Calculated properties

Co4TiZrSi4 [C2/m] | DFT (PBEsol) | average volume per atom 12.9 Å3/atom
Li2H2OTe [Pm] | DFT (PBE) | average volume per atom 13.9 Å3/atom
CdO10P2V2 [Fdd2, orthorhombic] | PBE+U | average volume per atom 11.4 Å3/atom; vs expt.: volume 10.93 Å³/atom (diffraction)
rock salt lanthanum nitride [Fm-3m, cubic] | PW91 | average volume per atom 18.9 Å3/atom; vs expt.: volume 18.50 Å³/atom (diffraction)
BiS3 [R3m, rhombohedral] | PBE+D4 | average volume per atom 24.1 Å3/atom
FeCo6Pt7 [P4/mmm], -0.5% biaxial strain in the (001) plane | DFT (PBE) | average volume per atom 13.5 Å3/atom
normal spinel magnesium indium sulfide | DFT (PBEsol) | average volume per atom 22.2 Å3/atom; vs expt.: volume 21.80 Å³/atom (diffraction)
TiHfSi4 [F222] | PW91 | average volume per atom 15.4 Å3/atom
MoNb3S8 [Pmm2, orthorhombic], uniaxial strain ∥ [001]: +1% | vdW-DF-C09 | average volume per atom 18.6 Å3/atom
BaBi2Mn2 [I4/mmm, tetragonal], +2.4% biaxial strain parallel to (100) | SevenNet-l3i5 (machine-learned potential) | average volume per atom 30.0 Å3/atom
InVTe4 [P-6m2], spins ferromagnetic | PBE+D3(BJ) | average volume per atom 26.9 Å3/atom
sodium metasilicate [Cmc21, orthorhombic], +2.4% biaxial strain parallel to (010) | DFT (PBEsol) | average volume per atom 13.3 Å3/atom; vs expt.: unstrained Na2SiO3 (Cmc21): volume 12.58 Å³/atom (diffraction)
As2GaIn [P3m1, trigonal], -0.5% biaxial strain parallel to (0001) | DFT (PBEsol) | average volume per atom 25.8 Å3/atom
CdPbTe2 [P3m1, trigonal] | SevenNet-l3i5 (machine-learned potential) | average volume per atom 42.0 Å3/atom
B2NbO8Ta [I-4m2, tetragonal] | MACE-MPA-0 (machine-learned potential) | average volume per atom 9.1 Å3/atom
C3NSc5 [P63mc, hexagonal] | PET-OMat-S (machine-learned potential) | average volume per atom 15.7 Å3/atom
AgCu2Sn [Pmm2, orthorhombic] | PET-OMat-S (machine-learned potential) | average volume per atom 16.3 Å3/atom
B8FeMo [C2/m, monoclinic], uniaxial strain ∥ [010]: -0.75% | DFT (PBE) | average volume per atom 7.9 Å3/atom
AgCl2Rb [P4/mmm, tetragonal] | PET-OMat-S (machine-learned potential) | average volume per atom 29.7 Å3/atom
LaAgOS [P3m1] | MACE-MPA-0 (machine-learned potential) | average volume per atom 22.2 Å3/atom; vs expt.: LaAgOS (P4/nmm): volume 18.53 Å³/atom (diffraction)
Zn4TeSSe2 [P3m1], -1% biaxial strain in the (0001) plane | DFT (r2SCAN) | average volume per atom 23.0 Å3/atom
Al2AsGa2N3 [P3m1, trigonal] | PBEsol+D3 | average volume per atom 13.2 Å3/atom
AsGa2N [P-4m2, tetragonal] | DFT (PBEsol) | average volume per atom 16.4 Å3/atom
Pb2ZrTiO6 [Amm2] | SevenNet-l3i5 (machine-learned potential) | average volume per atom 14.5 Å3/atom
SiO2 [P6222], +3% uniaxial strain along [0001] | Tersoff (force field) | average volume per atom 14.3 Å3/atom; vs expt.: unstrained SiO2 (P6222): volume 13.23 Å³/atom (diffraction)
cubic zirconium oxysulfide | SCAN | average volume per atom 15.6 Å3/atom; vs expt.: volume 15.40 Å³/atom (diffraction)
F3LiZn [Cmcm, orthorhombic], at 8 gigapascals | PBEsol+D3(BJ) | average volume per atom 9.1 Å3/atom
rhombohedral LaGaO3 [R-3c] | MACE-MPA-0 (machine-learned potential) | average volume per atom 12.1 Å3/atom; vs expt.: volume 11.91 Å³/atom (diffraction)
AlAuSeTe [R3m, rhombohedral] | DFT (PBEsol) | average volume per atom 27.1 Å3/atom
Sb4SeTe5 [C2/m, monoclinic] | PET-OMAD-S (machine-learned potential) | average volume per atom 30.5 Å3/atom
CuAu-ordered AsGa2Sb [P-4m2, tetragonal] | DFT (PBE) | average volume per atom 26.9 Å3/atom
Ge5Si4Sn [R3m, rhombohedral], -1% biaxial strain parallel to (0001) | DFT (PBEsol) | average volume per atom 22.2 Å3/atom